First-principles data

formula  symmetry  case  method  mean atomic volume [Å3/atom]  expt.
Ba7GaTa16O48  Cm, No. 8  -  B3LYP  16.0  -
Ni5IrIn3Pb3  Pmm2, No. 25  -  r2SCAN  18.3  -
PbSi7N10  Pc  -  r2SCAN  11.9  -
AcCuGa6  P4/mmm, No. 123  -  r2SCAN  19.2  -
NdDyTe2  R3m, No. 160  -  r2SCAN+rVV10  30.2  -
GdBiTe3  R3m, No. 160  -  r2SCAN  36.2  -
chalcopyrite CuInS2  -  -  r2SCAN  21.2  volume 21.04 Å³/atom (diffraction)
Hf27C18N9H  P3m1, No. 156  spin-paired calculation  r2SCAN  12.1  -
Pd21Ge8  I41/a, No. 88  -  r2SCAN  15.0  -
Nb2Cu3Sb4  P63/mmc, No. 194  -  r2SCAN  20.5  -
CsC2N3  P63/m, No. 176  -  r2SCAN  22.7  -
LaSnO  P4/nmm, No. 129  -  rev-vdW-DF2  23.1  -